Calculated properties

* Cu2ZrTe2Se (space group C2/m), temperature: 300, mass of: Cu, mass: 16.0: Boltzmann equation in r2SCAN, with Cu's mass set to 16 mean lattice thermal conductivity at 300 K by the Boltzmann equation in r2SCAN, with one element's mass changed 4.33 W/(m K), lattice thermal conductivity in its best direction at 300 K by the Boltzmann equation in r2SCAN, with one element's mass changed 6.77 W/(m K), lattice thermal conductivity in its worst direction at 300 K by the Boltzmann equation in r2SCAN, with one element's mass changed 2.38 W/(m K), ratio of the best direction's lattice thermal conductivity to the worst's at 300 K by the Boltzmann equation in r2SCAN, with one element's mass changed 2.85, mean lattice thermal conductivity with one isotope of each element at 300 K by the Boltzmann equation in r2SCAN, with one element's mass changed 4.38 W/(m K), mean width of the phonons, as a share of their frequency, at 300 K by the Boltzmann equation in r2SCAN, with one element's mass changed 2.50 %
* CaRhP (space group P213): r²SCAN volume 19.6 Å³ per atom
* W5N6 (space group P63/mcm): r²SCAN volume 10.6 Å³ per atom
* Al2CS (space group I-42d): r2SCAN-L mean shielding of ¹³C 117.6 ppm, spread of ¹³C's shielding between its sites 0 ppm
* SnVO4 (space group Cmmm): HSE calculated least direct gap 2.92 eV, calculated band gap with spin-orbit coupling 2.75 eV
* beta-trilithium tantalate: HSE calculated least direct gap 6.38 eV, calculated band gap with spin-orbit coupling 6.26 eV, density 5.92 g/cm³, energy above competing phases -21 meV/atom [observed: smallest direct gap 4.85 eV (diffuse reflectance)]
* Sr2Pt3ZnSi4 (space group P-4m2): r2SCAN+rVV10 volume 18.2 Å³ per atom
* defect chalcopyrite zinc indium telluride: r2SCAN+rVV10 density 5.72 g/cm³, energy above competing phases -17 meV/atom, cohesive energy 2.90 eV/atom [observed: density 5.83 g/cm³ (defect chalcopyrite)]
* TaGeSi (space group P3212): r2SCAN, from the optical spectrum plasma energy of the free electrons 3.66 eV
* BaMg5As4 (space group P-3m1), (10-13) slab: r2SCAN+rVV10 surface energy 0.77 J/m²
* rock-salt YBi (space group Fm-3m): r²SCAN shear modulus 36 GPa, Young's modulus 90 GPa
* YSn2 (space group Cmmm): r²SCAN ratio of the second-greatest to the greatest of the three principal plasma energies 1, share of sunlight that a flat surface absorbs 39 %, transmittance of daylight through a film 10 nm thick 22 %, plasmonic quality −ε1/ε2 at 633 nm 0.09, reflectance at 633 nm 56 %, contrast of the reflectance between polarisations at 633 nm 8 points
* Eu2AsCl (space group R-3m): r²SCAN volume 28.5 Å³ per atom
* ZnIn2GeN4 (space group Pmn21), temperature: 300: r²SCAN lattice thermal conductivity along c at 300 K by the Boltzmann equation in r2SCAN 36.83 W/(m K)
* BiScSe3 (space group P21/m): AMSET without the carriers' screening of phonons (r2SCAN's bands fitted to HSE06's, with spin-orbit coupling) share of polar phonons in the pure crystal's scattering of electrons at 600 K 97 %, ratio of the best axis's peak power factor with electrons at 600 K by AMSET to the worst axis's at that doping 8.3, peak power factor with electrons at 600 K by AMSET along the best axis 5.3 μW/(cm K²), conductivity with 10¹⁹ electrons per cm³ at 600 K by AMSET 21 S/cm, mobility with 10¹⁹ electrons per cm³ at 600 K by AMSET 13 cm²/(V s)
* Y8As4S3 (space group C2/m): r2SCAN with the coupling to phonons Sommerfeld coefficient γ in r2SCAN 23.97 mJ/(mol K²)
* olivine lithium cobalt arsenate: r2SCAN+U shear modulus 48 GPa, Young's modulus 123 GPa
* sodium orthotellurate (Na6TeO6) (space group P21/c): DD-r2SCANH with spin-orbit coupling excess of the least direct gap over the band gap by DD-r2SCANH 0.00 eV
* Ba2LaNbO6 (space group C2/m): r2SCAN, harmonic lowest optical phonon at Γ (negative if imaginary) by r2SCAN 64 cm⁻¹, highest phonon at Γ without the LO shift by r2SCAN 763 cm⁻¹, lowest phonon among the waves that double the cell (negative if imaginary) by r2SCAN -15 cm⁻¹, most imaginary phonon (negative, or 0 if there is none) by r2SCAN -15 cm⁻¹, top of the phonon spectrum by r2SCAN 765 cm⁻¹
* SrLaFeSnO6 (space group P21): r2SCAN+U calculated least direct gap 2.58 eV, calculated band gap with spin-orbit coupling 2.55 eV
* LiAl (space group Pm-3m), (110) surface: r²SCAN work function 3.45 eV
* Pr2MnZrO6 (space group P21/c): r2SCAN+U (remark: 4f moments left out) largest atomic moment 4.25 μB, magnetisation 0.00 T, lead of parallel spins over the best other order -2 meV per magnetic atom
* In5S5Cl (space group P21/m), (001) surface: r²SCAN surface energy 0.30 J/m²
* HfNb2O7 (space group Pa-3): r²SCAN density 4.07 g/cm³, energy above competing phases 86 meV/atom, cohesive energy 6.99 eV/atom